First-principles data

Compound & Symmetry & Case & Method & Remark & Result & lab value \\
\hline
4Hc-TaSe2 & P63mc & sheet, 3 layers & PBE+D3(BJ) & - & workfunction 5.41 eV & TaSe2 (P63/mmc): work function 5.5 eV (film, 4 layers, in-situ ultraviolet photoemission) \\
BaCuZnAs2 & I-4m2 & Sr substituting for Ba, 1 in 5 & DFT-PBE & - & energy of substitution 0.24 eV & - \\
GaAl2As3 & I-4m2 & - & DFT-PBE & doubtful: it includes the strain energy of another functional's geometry & E$_{form}$ -0.43 eV per atom & - \\
cubic ordered Sn$_{0.375}$Si$_{0.125}$Ge$_{0.5}$ & P$\bar{4}$3m & - & PET-MAD-S 1.6 (machine-learned potential) & - & E$_{form}$ 0.05 eV per atom & - \\
tetragonal IrCoCuAl$_{3}$ & P4mm & neutral Co-on-Al antisite defect ($\mathrm{Co_{Al}}$) (next to 6 Al, 4 Co and 4 Ir), 24-atom cell & DFT-PBEsol & - & near-Fermi-level density of states (DOS, window half-width ≈ 0.4 eV) 0.442 states/eV per atom; spin polarization ratio near the Fermi energy -30.83 %; largest single-site spin moment (m$_{max}$) 1.570 Bohr magnetons & - \\
rhombohedral Si$_{2}$CGe & R3m & substitutional As impurity at the C site ($\mathrm{As_{C}}$) (site 2 of 2), 1 in 8 & GFN1-xTB (tight binding) & - & near-Fermi-level density of states (DOS, window half-width ≈ 0.4 eV) 0.112 states/eV per atom & - \\
SnGe3Si2N8 & Pm & neutral N vacancy (site 4 of 8), 28-atom cell, from the pure elements & r2SCAN+D3(BJ)-ATM & - & defect formation energy 4.32 eV & - \\
cubic MoTi & Pm$\bar{3}$m & neutral Mo vacancy ($\mathrm{V_{Mo}}$), 32-atom cell & DFT-PBEsol & - & near-Fermi-level density of states (DOS, window half-width ≈ 0.4 eV) 1.421 states/eV per atom & - \\
monoclinic Hf$_{2}$S$_{2}$SeTe & Pm & two-dimensional crystal, 1 layer & rev-vdW-DF2 & doubtful: it includes the strain energy of another functional's geometry & E$_{form}$ -1.37 eV per atom & - \\
Ru2Al3 & I4/mmm & (001) surface, 21.4 Å film & DFT-PBEsol & - & average nearest-neighbor distance 2.524 Å; height difference between the highest and lowest nuclei in the film 19.61 Å; shortest nearest-neighbor distance 2.467 Å & - \\
trigonal GeBi$_{2}$Sb$_{2}$Te$_{7}$ & P3m1 & substitutional Ti impurity at the Sb site ($\mathrm{Ti_{Sb}}$) (site 2 of 2), 1 in 6 & rev-vdW-DF2 & - & M$_{tot}$ per cell 0.984 Bohr magnetons; largest single-site spin moment (m$_{max}$) 0.793 Bohr magnetons & - \\
Ru2P & Fm-3m & (111) surface, 15.8 Å film & r2SCAN+rVV10 & - & near-Fermi-level density of states (DOS, window half-width ≈ 0.2 eV) 1.167 states/eV per atom & - \\